CsCl-type NiGa
functional: DFT (LDA)
ΔH$_{f}$: -0.4 eV per atom
measured: formation enthalpy = -89.81 kJ/mol (powder, 298 K, direct synthesis calorimetry)